When C12H14N4O6Zn (P-1, no. 2) (under 0.5 GPa pressure) is calculated with r²SCAN+D4, the volume is 9.1 Å3/atom. In the lab, C12H14N4O6Zn (P-1) at ambient pressure shows a volume of 10.34 Å³/atom (273 K, diffraction).
We ran MACE-MPA-0 (machine-learned potential) on AuSO4 (I-4, no. 82) and found that its volume is 14.8 Å3/atom. When AuSO4 (Pbca) is measured, the volume is 14.71 Å³/atom (diffraction).